Calculated properties

F8MoNb in #65 by r²SCAN+U+rVV10 => E_f -3.00 eV atom⁻¹
TiNbN2 in P63/mmc by r²SCAN, from the Fermi surface => mean intraband plasma frequency 3.97 eV [lab value: Ti0.5Nb0.5N (alloy, Fm-3m): plasma energy 8.67 eV (film, ellipsometry)]
(SF3)(BF4) in I23 by r²SCAN+rVV10 => V/N 24.8 Å³/atom [lab value: (SF3)(BF4) (Pnma): volume 13.77 Å³/atom (diffraction)]
NaSb3Te2 in #164 by r2SCAN meta-GGA => ρ_calc 5.73 g/cm^3, decomposition energy (negative if stable) 80 meV atom⁻¹, cohesive energy 2.49 eV atom⁻¹